DFT results

TaGe2 in P6222 by DFT-r2SCAN → E_form -0.20 eV/atom
cubic caesium hexachlorogermanate (111) surface in Fm3̄m, film 22.8 angstroms in thickness by LAK (remark: doubtful: it includes the strain energy of another functional's geometry) → E_surf 0.09 J/m2
WC-type niobium(III) nitride in P6̄m2, neutral boron at an interstitial site (Bᵢ), Nb-rich environment, 36 atoms per supercell by SevenNet-0 (machine-learned potential) → formation energy 1.68 eV
MgZr2TiBi2 in Immm, (100) surface, 4.2 Å film by DFT-PBE → E_surf 0.94 J/m2
monoclinic Pd₃Ir₂PtGe₃ in Pm by vdW-DF-C09 → average volume per atom 15.1 Å³ per atom
trigonal TiMoN₂ (101̄0) surface in P3̄m1, film 5.0 angstroms in thickness by DFT-PBEsol (remark: doubtful: it includes the strain energy of another functional's geometry) → E_surf 2.16 J/m2
rhombohedral AlGa₃SbAs₃ in R3m by DFT-r2SCAN → density 4.979 g cm⁻³, mean nearest-neighbour (NN) spacing 2.492 Å, unit-cell parameter a 8.190 Å, c 10.04 Å, Al–neighbour distance averaged over the 4 closest atoms 2.507 Å, Ga–neighbour distance averaged over the 4 closest atoms 2.510 Å
r-BN in R3m, sheet, 2 layers by non-SCC DFTB+LJ (tight binding) → calculated E_g (direct) 3.938 eV [measured: BN (hexagonal (layered), P63/mmc): smallest direct gap = 6.42 eV (film, 300 K, photocurrent excitation spectroscopy)]